Computed values

Calculations on tetragonal Sr3Ti2HfO9 (space group P4/mmm) ((001) plane strained biaxially by +0.75%) with PBE yield a cell volume per atom of 13.1 Å^3/atom.

With PBE, we obtain for rhombohedral KNbO3 (space group R3m) (at 4 GPa) a computed smallest direct gap of 2.847 eV.

With PBEsol, we obtain for orthorhombic GeSc2Se2Te2 (space group Imm2) a computed band gap of 0.23 eV.

With r2SCAN, we obtain for orthorhombic ordered TaSi0.5Ge1.5 (space group Amm2) (cell parameters taken from W2SiGe3) a computed band gap of 0.00 eV. Experiment gives unstrained TaSi0.5Ge1.5 (alloy) a band gap of 0 eV (metallic, no gap).

Calculations on hexagonal Co6PtNi (space group P-6m2) with WC yield a total magnetic moment per atom of 1.36 Bohr magnetons per atom.

With RPBE, we obtain for tetragonal Hf2MnCo (space group I4mm) (remark: doubtful: it includes the strain energy of another functional's geometry) an energy relative to the P4/mmm ordering with 33% unlike pairs of 10.10 meV per atom.

With HSE06@PBE, we obtain for marcasite-type RuAs2 (space group Pnnm) a computed band gap of 0.94 eV. In the lab, it shows a band gap of 0.69 eV (powder, temperature-dependent resistivity).

With PBE, we obtain for orthorhombic Na5LiS6 (space group Amm2) (pressure: 1 GPa) (remark: without LO-TO splitting) a highest phonon wavenumber at q = 0 (without LO–TO splitting) of 457 cm-1.

With PBE, we obtain for a nanosheet of TaMoS4 (in-plane uniaxial ε = +1%, ⊥ shortest lattice translation, other dimensions kept constant) a work function φ of 5.98 eV.

Calculations on BeO (space group P42/mnm) (-2% biaxial strain in the (001) plane) with PBE yield an E_strain of 7.494 meV per atom and a direction-averaged in-plane stress σ_ip (positive for tension) of -8.323 GPa.

Calculations on hexagonal Ti3Al (space group P6_3/mmc) (+1% strain applied along the [0001] axis) with r2SCAN yield an a-axis length of 5.737 Å, a c of 4.672 Å, a calculated density of 4.255 g/cm^3, a mean nearest-neighbour distance of 2.815 Å, a shortest Ti–neighbor distance in the first coordination shell of 2.806 Å and a maximum distance from Ti to its first-shell neighbors of 2.931 Å. Experiment gives unstrained Ti3Al (DO19, P63/mmc) a = 5.78, c = 4.63 Å. Experiment gives unstrained Ti3Al (P63/mmc) a density of 4.2 g/cm³.

Calculations on monoclinic Pb6HgZnSe8 (space group P2/m) with optB88-vdW yield a computed band gap of 0.64 eV.

Calculations on tetragonal Nb3Ga2 (space group P4/mbm) with PET-MAD-S 1.6 (machine-learned potential) yield a cell volume per atom of 16.7 Å^3/atom. As measured, it has a volume of 16.77 Å³/atom (diffraction).

With GW (G0W0 from PBE), we obtain for tetragonal SrHI (space group P4/nmm) a computed band gap of 4.71 eV.

With PET-OMat-S (machine-learned potential), we obtain for zinc blende CuF a cell volume per atom of 14.3 Å^3/atom.

With HSE06, we obtain for tetragonal PbTiO3 (space group P4mm) (+1.2% biaxial strain in the (100) plane) a computed smallest direct gap of 3.620 eV.